At the AM05 level, Ca2CN2H2 [P-3m1] shows a volume per atom of 14 Å3/atom.
At the HSE06+D3 level, C6H10Cl4N4Ni [P-1] shows a volume per atom of 12 Å3/atom.
According to hybrid DFT (HSE06), Co8Ru [I4/mmm] has a volume per atom of 12 Å3/atom.
At the PET-OMat-S (machine-learned potential) level, Mn3Al5 [Cmmm] ((001)-plane biaxial strain: -0.75%) shows a volume per atom of 14 Å3/atom.
At the CHGNet 0.3.0 (machine-learned potential) level, ordered Si0.5Sn0.5 [P-3m1] (+2% uniaxial deformation along [11-20]) shows a volume per atom of 28 Å3/atom.
According to vdW-DF-cx, cesium silver antimony chloride double perovskite has a volume per atom of 30 Å3/atom. In the lab, it shows a volume of 30.32 Å³/atom (213 K, diffraction).
According to DFT (r2SCAN), Sn2Ge3Se2Te3 [Imm2] has a volume per atom of 28 Å3/atom.
At the DFT-PBEsol level, Sr3V2O8 [R-3m] (+2% biaxial strain in the (10-10) plane) shows a volume per atom of 14 Å3/atom. Measurements on unstrained Sr3V2O8 (R-3m) find a volume of 14.10 Å³/atom (diffraction).
According to PBEsol+U, UTl3 [Pm-3m] has a volume per atom of 25 Å3/atom. In experiments on it, the volume is 25.54 Å³/atom (diffraction).
According to DFT-PBEsol, LaPd4Zn [Cmmm] has a volume per atom of 18 Å3/atom.
According to PET-OMAD-S (machine-learned potential), WNi4 [I4/m] (-3% biaxial strain in the (110) plane) has a volume per atom of 11 Å3/atom. As measured, unstrained WNi4 (I4/m) has a volume of 11.67 Å³/atom (diffraction).
At the r2SCAN+rVV10 level, NbRuCu4 [F-43m] shows a volume per atom of 12 Å3/atom.
At the DFT-PBEsol level, PbSnTe2 [P4/mmm] shows a volume per atom of 32 Å3/atom.
According to DFT-PBEsol, Nb6V [R-3] ((0001)-plane biaxial strain: -0.75%) has a volume per atom of 17 Å3/atom.
According to DFT-PBEsol, weberite-type Ag2Te2O7 ((001)-plane biaxial strain: +1.5%) has a volume per atom of 13 Å3/atom.
At the DFT (r2SCAN) level, Cr3PtAu4 [P2/m] (+1.2% uniaxial deformation along [100]) shows a volume per atom of 16 Å3/atom.